{"compound": "MnP-type NiSi", "space_group": "Pnma", "system": "+2% uniaxial strain along [100], other dimensions held", "method": "GGA-PBEsol", "density of states within about 0.2 eV of the Fermi level [states/eV per atom]": 0.248, "energy relative to the unstrained cell [meV/atom]": 4.400, "uniaxial stress, positive in tension [GPa]": 5.963}
{"compound": "Mo2Cu3Ag3", "space_group": "Amm2", "method": "MVS", "density of states within about 0.2 eV of the Fermi level [states/eV per atom]": 0.849}
{"compound": "HfGe3Zr4N2", "space_group": "#69", "method": "MS-B86bl", "density of states within about 0.2 eV of the Fermi level [states/eV per atom]": 0.661}
{"compound": "Cu2Hf", "space_group": "#139", "method": "GGA-PBEsol", "density of states within about 0.2 eV of the Fermi level [states/eV per atom]": 0.481, "mean Fermi velocity [10⁵ m/s]": 2.842, "Drude plasma energy (mean over directions) [eV]": 3.160, "Drude plasma energy (in the basal plane) [eV]": 3.485, "Drude plasma energy (along c) [eV]": 2.378, "resistivity times mean free path, ρλ (mean over directions) [10⁻¹⁶ Ω m²]": 19.48}
{"compound": "RuNi", "space_group": "P4/nmm", "method": "HSEsol", "density of states within about 0.2 eV of the Fermi level [states/eV per atom]": 0.975, "mean Fermi velocity [10⁵ m/s]": 4.898}
{"compound": "Fe3Ge", "space_group": "#221", "method": "HSE", "density of states within about 0.2 eV of the Fermi level [states/eV per atom]": 0.301, "spin polarisation near the Fermi level [%]": -19.17, "largest spin moment on one atom [μB]": 3.018, "experiment": "ordered moment = 2.2 μB (for Fe, by magnetisation measurements)"}
{"compound": "1T-TiSe2", "space_group": "#164", "system": "-1.2% [1-100] uniaxial strain", "method": "LDA", "density of states within about 0.2 eV of the Fermi level [states/eV per atom]": 0.340, "mean Fermi velocity [10⁵ m/s]": 4.563, "energy relative to the unstrained cell [meV/atom]": 1.083, "uniaxial stress, positive in tension [GPa]": -1.346}
{"compound": "Mg2Si", "space_group": "P4/nmm", "method": "LDA+SOC", "density of states within about 0.2 eV of the Fermi level [states/eV per atom]": 0.289}
{"compound": "Zr2S", "space_group": "#164", "method": "HSE12+SOC", "density of states within about 0.2 eV of the Fermi level [states/eV per atom]": 0.241, "mean Fermi velocity [10⁵ m/s]": 5.207}
{"compound": "SrScPt2Ga4", "space_group": "Amm2", "method": "WC", "density of states within about 0.2 eV of the Fermi level [states/eV per atom]": 0.516}
{"compound": "Ta4CP", "space_group": "#12", "method": "GGA-PBEsol", "density of states within about 0.2 eV of the Fermi level [states/eV per atom]": 0.407, "shear modulus (Hill average) [GPa]": 109.4, "Young's modulus (Hill average) [GPa]": 281.9, "Poisson's ratio (Hill average)": 0.288, "longitudinal speed of sound in a polycrystal [km/s]": 5.142, "transverse speed of sound in a polycrystal [km/s]": 2.806}
{"compound": "ordered Hf0.75Ti0.25N", "space_group": "#139", "method": "HSE", "density of states within about 0.2 eV of the Fermi level [states/eV per atom]": 0.285}
{"compound": "LaSbAs", "space_group": "#187", "method": "HSE", "density of states within about 0.2 eV of the Fermi level [states/eV per atom]": 0.459}
{"compound": "SnCu2Ca", "space_group": "#166", "system": "at the lattice parameters of CaPd2Sn", "method": "r2SCAN+rVV10", "density of states within about 0.2 eV of the Fermi level [states/eV per atom]": 0.210}
{"compound": "WTi2Ru5", "space_group": "Fmm2", "method": "HSE", "remark": "doubtful: it relaxed to a cell whose proportions differ from the given one's by over 8%", "density of states within about 0.2 eV of the Fermi level [states/eV per atom]": 0.466}
{"compound": "B2 VFe", "system": "-3% biaxial strain in (001), no Poisson relaxation", "method": "r²SCAN", "remark": "doubtful", "density of states within about 0.2 eV of the Fermi level [states/eV per atom]": 0.895, "mean Fermi velocity [10⁵ m/s]": 3.636, "spin polarisation near the Fermi level [%]": 39.66, "largest spin moment on one atom [μB]": 2.131, "energy relative to the unstrained cell [meV/atom]": 18.50, "mean in-plane stress, positive in tension [GPa]": -8.660, "experiment": "unstrained VFe (Pm-3m): ordered moment = 0.9 μB (for Fe, ordered alloy, sublattice average, slight atomic disorder, neutron diffraction)"}